Calculated properties

With PBE, we obtain for NaInO2 (sodium indate) in R-3m, rhombohedral (at p = 10 GPa) a change in volume of -8.736 %.

With PBE, we obtain for Mn2NiAuAs2 in R3m (on the lattice of Mn2NiAuSb2) a net moment of 1.5 μB/atom.

Calculations on Mg2 O6 Sn1 Ti1 in R3, rhombohedral with PBE yield a calculated smallest direct gap of 3.263 eV.

Calculations on C2 N5 Nb6 W1 in P3m1, trigonal ((0001) biaxial strain, ε = +1.5%) with PW91 (remark: doubtful: it includes the strain energy of another functional's geometry) yield an energy relative to the unstrained cell of -3.435 meV/atom.

With PBE, we obtain for Ce1 In5 Rh1 in P4/mmm, tetragonal a net moment of 0.1 μB/atom.

With HSE06@PBE, we obtain for N-phase sodium metaniobate a calculated band gap of 4.7 eV. Measurements on NaNbO3 (Pbcm) find a band gap of 3.4 eV (approximate typical value).

With GFN1-xTB (tight binding), we obtain for BN (boron nitride) in P6_3/mmc, hexagonal ((0001) biaxial strain, ε = +2%) a lowest optical phonon at the zone centre (negative if imaginary) of 20.75 cm⁻¹.

With PET-OMAD-S (machine-learned potential), we obtain for ordered Cd0.2Zn0.8S in R3m, rhombohedral (ε_biax = +2.4% in the (0001) plane, all other strains zero) an energy relative to the unstrained cell of 11.40 meV/atom and a mean in-plane stress, positive in tension of 3.585 GPa.

Calculations on TiSiC2 in P63mc with PET-MAD-S 1.6 (machine-learned potential) yield an elastic constant C44 of 79.46 GPa.

Calculations on Ag1 Ti3 in Pm-3m, cubic ((001) biaxial strain, ε = +1%) with PBE yield a density of 6.033 g/cm³, a mean distance to the nearest neighbour of 2.892 Å, a shortest distance from Ag to its first shell of neighbours of 2.892 Å, a longest distance from Ag to its first shell of neighbours of 2.926 Å and a strain normal to the (001) plane of -1.366 %.

With PBEsol, we obtain for C2 Si1 Ta1 in P3m1, trigonal ((0001) biaxial strain, ε = +3%) a strain normal to the (0001) plane of -2.384 %.

Calculations on HfSeS in P-3m1 (+3% biaxial strain in the (0001) plane) with PBE+D3(BJ) yield a lattice constant a of 3.773 Å, a lattice constant c of 23.41 Å, a density of 6.663 g/cm³, a mean distance to the nearest neighbour of 2.629 Å, a shortest distance from Se to its first shell of neighbours of 2.680 Å and a longest distance from Se to its first shell of neighbours of 2.681 Å.

With PBE, we obtain for PrNi4C4 in P42/n a lattice constant a of 7.163 Å and a lattice constant c of 3.727 Å.

Calculations on O6 Pb2 Sn1 Zr1 in Amm2, orthorhombic ((001) biaxial strain, ε = -2%) with PBEsol yield a mean electron mass of 0.33 m_e.

With LDA, we obtain for Ni2GaAl in P4/mmm (+1% biaxial strain in the (110) plane) a density of states within about 0.2 eV of the Fermi level of 0.404 states/eV per atom, a mean Fermi velocity of 7.052 10⁵ m/s, an energy relative to the unstrained cell of 1.276 meV/atom and a mean in-plane stress, positive in tension of 1.766 GPa.

Calculations on Al1 As1 Ga1 N1 in P3m1, trigonal with PBEsol yield a lattice constant a of 3.565 Å, a lattice constant c of 5.990 Å, a density of 4.675 g/cm³, a mean distance to the nearest neighbour of 2.060 Å, a shortest distance from As to its first shell of neighbours of 2.353 Å and a longest distance from As to its first shell of neighbours of 2.441 Å.

With LDA (VWN), we obtain for MnGa4 in Im-3m a net moment of 0.0 μB/atom.

Calculations on Se1 Sn1 Ta1 Te3 in P3m1, trigonal with rev-vdW-DF2 yield a density of 7.499 g/cm³, a mean distance to the nearest neighbour of 2.860 Å, a lattice constant a of 3.688 Å, a lattice constant c of 14.32 Å and a mean distance from the Sn site to its 6 nearest neighbours of 3.001 Å.

Calculations on AlNbO4 in I41/a with MACE-MPA-0 (machine-learned potential) yield a bulk modulus of 178 GPa.

Calculations on O6 Pb1 Sr1 Ti2 in Pmm2, orthorhombic (+4.5% shear deformation between [001] and [100]) with r²SCAN yield a static permittivity of 76. In experiments on unstrained O6 Pb1 Sr1 Ti2 (alloy, P4mm), the static permittivity is 813 (298 K, dielectric measurement at 100 Hz).

Calculations on Pt3NiGeSi3 in Pm (-2% uniaxial strain along [100]) with r²SCAN yield a density of states within about 0.2 eV of the Fermi level of 0.268 states/eV per atom.

With PBE+U, we obtain for Sc2Mn2Fe2O9 in P21/c a largest spin moment on one atom of 4.240 μB.

Calculations on Mg3Sn2O5 in I4/mmm with PBEsol yield an energy of formation of -1.9 eV/atom.

Calculations on HfCo2 in Fd-3m (-1% biaxial strain in the (001) plane) with PBEsol yield a volume of 13 Å³/atom. Experiment gives unstrained HfCo2 (Fd-3m) a volume of 13.68 Å³/atom (diffraction).